Crystal, Space group, System, Method, Remark, Top optical phonon [cm-1], experiment
Mg2AgZn2Hg, C2/m, +1.5% biaxial strain in the (001) plane, GGA-PBEsol, without LO-TO splitting, 244, -
InZn3ScO6, #160, under 8 GPa pressure, GGA-PBEsol, without LO-TO splitting, 715, -
HgTl2SiSe4, #121, biaxially strained by +1.5% in the (100) plane, PET-OMat-S (machine-learned potential), without LO-TO splitting, 380, -
HfTa2WO10, P4mm, -, GGA-PBEsol, without LO-TO splitting, 1015, -
GePb2C2Sn, #119, -, GGA-PBEsol, without LO-TO splitting, 552, -
Ti3Mn2Pd, P4/mmm, on the lattice of Hf3Mn2Pd, HSE, without LO-TO splitting, 312, -
antiperovskite SnCa3O, -, biaxially strained by +1.5% in the (110) plane, optPBE-vdW, without LO-TO splitting, 286, -
orthorhombic AgCNS, -, -3% biaxial (001) strain at constant perpendicular cell length, GGA-PBEsol, without LO-TO splitting, 2141, "unstrained AgCNS (C2/c): highest zone-centre phonon = 2150 cm⁻¹ (powder, Raman)"